Simulation summary

r²SCAN gives Mg₂Al₂O₅ (P6₃/mmc) a mass per unit volume of 3.329 g cm⁻³, a mean nearest-neighbor separation of 1.906 Å, a unit-cell parameter a of 3.110 Å, a unit cell dimension c of 21.75 Å and an average Al-site bond length (first coordination sphere) of 1.934 Å. r²SCAN gives BaMoSe₃ (Pm3̄m) a mass per unit volume of 6.101 g cm⁻³, a mean nearest-neighbor separation of 2.728 Å, a unit-cell parameter a of 5.039 Å and a mean Se-site bond distance (CN = 2) of 2.520 Å. PBEsol predicts that Mn₃Si (Fm3̄m) ((001) in-plane biaxial strain of +1%) (remark: doubtful) has a mass per unit volume of 7.365 g cm⁻³, a mean nearest-neighbor separation of 2.417 Å, a shortest bond length from Si to its first coordination sphere of 2.417 Å, a longest Si–neighbour distance in the first coordination sphere of 2.417 Å and a strain perpendicular to the (001) plane of -1.087 %. In experiments on unstrained Mn3Si (cubic, Fm-3m), the density is 6.6 g/cm³ (theoretical density). PBEsol gives Cu₂Zn₃Ga₃ (R32) a mass per unit volume of 7.765 g cm⁻³, a mean nearest-neighbor separation of 2.493 Å, a unit-cell parameter a of 6.859 Å, a unit cell dimension c of 8.383 Å and a mean Cu-site bond distance (CN = 12) of 2.710 Å. r²SCAN predicts that Pb₂Sn₂HgS₅ (Cm) (Cm ordered phase, 50% dissimilar pairs) has a mass per unit volume of 6.492 g cm⁻³, a mean nearest-neighbor separation of 2.644 Å, a unit-cell parameter a of 34.22 Å, a unit-cell parameter b of 4.198 Å, a unit cell dimension c of 7.328 Å and a conventional unit cell angle β of 100.1 °. r2SCAN+rVV10 predicts that B₂PN (P6̄m2) (Pmm2 ordered phase, 0% dissimilar pairs) has a mass per unit volume of 2.242 g cm⁻³ and a mean nearest-neighbor separation of 1.680 Å. r²SCAN predicts that KNi₂S₂ (I4/mmm) has a mass per unit volume of 4.107 g cm⁻³, a mean nearest-neighbor separation of 2.449 Å, a unit-cell parameter a of 3.793 Å, a unit cell dimension c of 12.40 Å and a mean Ni-site bond distance (CN = 4) of 2.237 Å. As measured, it has a = 3.791, c = 12.829 Å (diffraction). HSE06 predicts that SrZrSO₆ (P312) has a mass per unit volume of 4.348 g cm⁻³, a mean nearest-neighbor separation of 1.810 Å, a unit-cell parameter a of 5.102 Å, a unit cell dimension c of 5.200 Å and a mean S-site bond distance (CN = 6) of 1.666 Å. r²SCAN gives Ag2PbSiO4 (P-6m2) a mass per unit volume of 6.913 g cm⁻³, a mean nearest-neighbor separation of 2.020 Å, a unit-cell parameter a of 3.878 Å, a unit cell dimension c of 9.497 Å and a mean Si-site bond distance (CN = 2) of 1.596 Å. r2SCAN+D3(BJ) gives SiF4 (C2/c) a mass per unit volume of 2.547 g cm⁻³, a mean nearest-neighbor separation of 1.561 Å, a conventional unit cell angle β of 117.0 ° and a mean Si-site bond distance (CN = 4) of 1.561 Å. Experimentally, SiF4 (I-43m) has a density of 2.18 g/cm³. PBEsol predicts that ordered Cs₀.₅Na₂.₅As (Immm) has a mass per unit volume of 2.555 g cm⁻³, a mean nearest-neighbor separation of 3.025 Å, a unit-cell parameter a of 5.001 Å, a unit-cell parameter b of 8.877 Å, a unit cell dimension c of 11.64 Å and a mean Cs-site bond distance (CN = 8) of 3.898 Å. r²SCAN predicts that AgHgInTe₃ (Cm) (Cm ordered phase, 57% dissimilar pairs) has a mass per unit volume of 6.426 g cm⁻³, a mean nearest-neighbor separation of 2.772 Å, a unit-cell parameter a of 7.987 Å, a unit-cell parameter b of 13.83 Å, a unit cell dimension c of 8.007 Å and a conventional unit cell angle β of 109.6 °. HSE06 gives Hg2Cd5S4Se3 (R3m) a mass per unit volume of 5.806 g cm⁻³, a mean nearest-neighbor separation of 2.585 Å, a unit-cell parameter a of 4.249 Å, a unit cell dimension c of 72.90 Å and a mean Cd-site bond distance (CN = 4) of 2.604 Å. HSE06+D3 gives C10H7P3 (P-1) a mass per unit volume of 1.405 g cm⁻³, a mean nearest-neighbor separation of 1.269 Å, a unit-cell parameter a of 7.145 Å, a unit-cell parameter b of 7.432 Å, a unit cell dimension c of 10.67 Å and an average P-site bond length (first coordination sphere) of 1.567 Å. PBEsol gives La₂CdZnBi₂O₂ (P4̄m2) a mass per unit volume of 8.417 g cm⁻³, a mean nearest-neighbor separation of 2.645 Å, a unit-cell parameter a of 4.289 Å, a unit cell dimension c of 9.712 Å and a mean Bi-site bond distance (CN = 4) of 2.878 Å. r²SCAN gives TaCo₃B₂ (P6/mmm) a mass per unit volume of 10.88 g cm⁻³, a mean nearest-neighbor separation of 2.137 Å, a unit-cell parameter a of 4.773 Å, a unit cell dimension c of 2.936 Å and a mean Ta-site bond distance (CN = 20) of 2.801 Å.